Computed values

formula, symmetry, system, theory, remark, result, lab value
NbV2B6 (niobium vanadium boride), R-3m, -, DFT-PBE, -, "density of states within about 0.4 eV of the Fermi energy 0.439 states/eV per atom; energy of mixing ΔE_mix (reference states: NbB2 and VB2, both in space group P6/mmm) 32.77 meV atom⁻¹", -
gamma TiAl, -, P = 20 GPa, MACE-MPA-0 (machine-learned potential), -, V/N 14.3 Å3/atom, -
RuCuAl, I4mm, on the lattice of NiCuAl, DFT (r2SCAN), -, density of states within about 0.2 eV of the Fermi energy 0.868 states/eV per atom; average band velocity magnitude at EF 3.244 10⁵ m/s; intraband plasma frequency ωp (isotropic average) 5.201 eV; intraband plasma energy for polarisation parallel to the basal plane 5.490 eV; ωp ∥ c 4.568 eV; ρ0λ averaged over transport directions 7.209 10⁻¹⁶ Ω m², -
cubic Li3Sb, -, -1.6% axial strain in the [110] direction, HSE06@PBE, -, calculated bandgap energy 1.14 eV, "unstrained Li3Sb (β, Fm-3m): band gap 1.25 eV"
bcc Na, -, "ε_biax = +1% in the (110) plane, all other strains zero", DFT-PBEsol, doubtful, mean NN distance 3.625 Å; shortest bond length from Na to its first coordination sphere 3.625 Å; maximum first-shell Na–neighbour separation r_max 3.649 Å, -
marcasite-type OsP2, Pnnm, -, DFT-PBEsol, -, lowest zone-centre optic mode frequency (negative when imaginary) 155.6 cm⁻¹; orientation-averaged phonon thermal conductivity at room temperature 43.99 W/(m·K); average κL at room temperature (isotopically pure) 44.94 W/(m·K), -
B1 CaO, -, -1.5% axial strain in the [001] direction, rigid-ion Morse (force field), -, V/N 13.5 Å3/atom, "unstrained CaO (Fm-3m): volume 13.92 Å³/atom (298 K, diffraction)"
C2 Hf2 N1 Ti1, P3m1, -, DFT (r2SCAN), -, density of states within about 0.2 eV of the Fermi energy 0.199 states/eV per atom; VRH shear modulus G 196.1 GPa; E_Hill 468.4 GPa; elastic stiffness coefficient c11 519.5 GPa; elastic stiffness coefficient c12 126.2 GPa; elastic stiffness coefficient c13 121.8 GPa, -
RuAlN2 (ruthenium aluminum nitride), P-4m2, -, MACE-MPA-0 (machine-learned potential), doubtful: it relaxed to a cell whose proportions differ from the given one's by over 8%, elastic stiffness coefficient c11 148.4 GPa; elastic stiffness coefficient c12 71.72 GPa; elastic stiffness coefficient c13 105.3 GPa; elastic stiffness coefficient c33 164.7 GPa; elastic stiffness coefficient c44 -1.74 GPa, -
stishovite (SiO2), P42/mnm, -, revPBE+D3(BJ), -, enthalpy of formation -2.66 eV/atom, "formation enthalpy -874.4 kJ/mol (stishovite, 298 K)"
InAl2N3 (indium aluminum nitride), P-3m1, -, DFT-PBEsol, doubtful, orientation-averaged phonon thermal conductivity at room temperature 14.27 W/(m·K); c-axis lattice thermal conductivity at room temperature 12.60 W/(m·K); average κL at room temperature (isotopically pure) 14.29 W/(m·K), -
V2TlS2, I4/mmm, on the lattice of Ni2TlS2, DFT-PBEsol, -, mean NN distance 2.503 Å; avg. NN distance at the V site (4 neighbors) 2.345 Å, -